Calculated properties

compound & symmetry & system & method & remark & highest Γ-point phonon frequency [1/cm] & observed \\
\hline
LiZrCu$_{4}$ & F$\bar{4}$3m, No. 216 & strained +4.5% in shear between [110] and [001] & hybrid DFT (HSE06) & without LO-TO splitting & 372 & - \\
SrMoSe$_{4}$ & I4$_{1}$/a, No. 88 & - & PET-OMat-S (machine-learned potential) & without LO-TO splitting & 339 & - \\
Mn$_{5}$Al & P4/mmm, No. 123 & - & PET-OMat-S (machine-learned potential) & without LO-TO splitting & 349 & - \\
Ta$_{2}$MoIr & P4/mmm, No. 123 & - & BEEF-vdW & doubtful: differences from other cells or methods may come from unequal k-meshes, smearings or other settings; without LO-TO splitting & 231 & - \\
BeHg$_{2}$Zn$_{2}$Se$_{5}$ & I$\bar{4}$m2, No. 119 & - & DFT (r2SCAN) & without LO-TO splitting & 472 & - \\
Al2O3 & P63/mmc & - & DFT-PBEsol & without LO-TO splitting & 841 & Al2O3 (corundum, R-3c): highest zone-centre phonon 751 cm⁻¹ (ceramic, Raman backscattering) \\
CaAuMgSi$_{2}$ & I$\bar{4}$m2, No. 119 & - & DFT (r2SCAN) & without LO-TO splitting & 458 & - \\
Hg$_{2}$AsI$_{2}$ & P$\bar{1}$, No. 2 & - & r2SCAN+D3(BJ) & without LO-TO splitting & 246 & - \\
Ag$_{2}$CdVS$_{2}$Te$_{2}$ & Fmm2, No. 42 & - & PET-OMat-S (machine-learned potential) & without LO-TO splitting & 388 & - \\
B2 PdCu & Pm-3m & at 4 GPa & DFT (LDA) & without LO-TO splitting & 239 & - \\
downeyite (SeO$_{2}$) & - & (001) biaxial strain, ε = -2% & rVV10 & without LO-TO splitting & 868 & - \\
CsLaTe$_{2}$ & P6$_{3}$/mmc, No. 194 & - & DFT-PBEsol & without LO-TO splitting & 153 & - \\
TiNbO$_{4}$ & I$\bar{4}$m2, No. 119 & under uniaxial strain of +2% in the [001] direction & DFT-PBEsol & without LO-TO splitting & 613 & - \\
Mo2IrRh & Pmm2 & - & PET-OMat-S (machine-learned potential) & without LO-TO splitting & 211 & - \\
KClF$_{2}$ & R$\bar{3}$m, No. 166 & - & PET-MAD-S 1.6 (machine-learned potential) & without LO-TO splitting & 446 & - \\
Ti$_{5}$MoCo$_{4}$ & P4/mmm, No. 123 & (110) biaxial strain, ε = -1.5% & DFT (r2SCAN) & without LO-TO splitting & 350 & - \\
CO$_{2}$ & P4$_{2}$/mnm, No. 136 & under 2 GPa pressure & PBEsol+D3 & without LO-TO splitting & 2365 & CO2 (alpha-CO2 (cubic), Pa-3): highest zone-centre phonon 2344 cm⁻¹ (film, 65 K, infrared transmission spectroscopy) \\
Zn$_{4}$Pb$_{2}$Se$_{4}$TeS & Cm, No. 8 & - & DFT (r2SCAN) & without LO-TO splitting & 333 & - \\
HfNbW2N4 & P3m1 & - & DFT-PBEsol & without LO-TO splitting & 646 & - \\
GaN & - & - & PBE0 & without LO-TO splitting & 710 & highest zone-centre phonon 692 cm⁻¹ (300 K, inelastic x-ray scattering) \\
CoMoN$_{2}$ & P6$_{3}$/mmc, No. 194 & - & optPBE-vdW & without LO-TO splitting & 633 & - \\
AuGeTe4 & C2/m & +1.2% biaxial strain in the (010) plane & MACE-MPA-0 (machine-learned potential) & without LO-TO splitting & 155 & - \\
Zn$_{2}$SSe & P$\bar{4}$m2, No. 115 & under 4.5 GPa pressure & DFT (LDA) & without LO-TO splitting & 346 & - \\
ScAg$_{2}$GaS$_{4}$ & I$\bar{4}$, No. 82 & - & hybrid DFT (HSE06) & without LO-TO splitting & 361 & - \\
ZrHfSn & P4/nmm, No. 129 & - & DFT-PBEsol & without LO-TO splitting & 200 & - \\
In$_{3}$SbTe$_{2}$ & Immm, No. 71 & lattice fixed to that of Sc$_{3}$SbTe$_{2}$ & DFT-PBEsol & without LO-TO splitting & 177 & - \\
CrRh$_{4}$ & I4/m, No. 87 & - & DFT-PBEsol & without LO-TO splitting & 234 & - \\
In$_{3}$SbSe$_{2}$ & I4/mmm, No. 139 & - & DFT (LDA) & without LO-TO splitting & 159 & - \\
Mn$_{4}$Pd$_{3}$Pt & P4/mmm, No. 123 & - & PET-OMat-S (machine-learned potential) & not the ground state; without LO-TO splitting & 226 & - \\
MoWB & Cmcm & - & PET-MAD-S 1.6 (machine-learned potential) & without LO-TO splitting & 598 & - \\
MgMn3Se3Te & P3m1 & - & DFT (r2SCAN) & not the ground state; without LO-TO splitting & 292 & - \\
Y$_{2}$NiCu & Amm2, No. 38 & - & MACE-MPA-0 (machine-learned potential) & without LO-TO splitting & 173 & - \\